Simulation summary

1. Cd2H2PdRh (No. 123): r2SCAN average volume per atom 12.5 Å³ per atom
2. Cl5Co2 (No. 12): r²SCAN+U+rVV10 E_form -0.83 eV per atom
3. Au6In7La5 (No. 38): r2SCAN calculated band gap Eg 0.00 eV
4. AlLiO4Si (No. 146): r2SCAN density ρ 2.13 g/cm³, E_coh 6.02 eV per atom; vs measured: AlLiO4Si (low eucryptite, trigonal): density 2.67 g/cm³ (293 K)
5. Cl6Co2Rh (No. 58): r²SCAN+rVV10 E_form -0.91 eV per atom
6. HgPt4S5 (No. 119): r2SCAN average volume per atom 19.9 Å³ per atom
7. ytterbium vanadate (YbVO4) (No. 141): the Hubbard-I limit (on PBEsol, with multiplets scaled to measurement) lanthanide valence in the Hubbard-I approximation 3, ΔCT (occupied bands → 4f states) 4.2 eV
8. F6KNaSe (No. 149): r²SCAN+rVV10 bulk modulus B0 26 GPa
9. Rb4RaU3O12 (Cm), no spin: r²SCAN+rVV10 average volume per atom 19.3 Å³ per atom
10. CaCO3 (Pnma): HSE06 calculated lowest direct bandgap 6.90 eV
11. Fe3NTi (No. 123): r2SCAN average volume per atom 11.3 Å³ per atom
12. As4Pd7Rb2 (No. 166): PBEsol E_form -0.39 eV per atom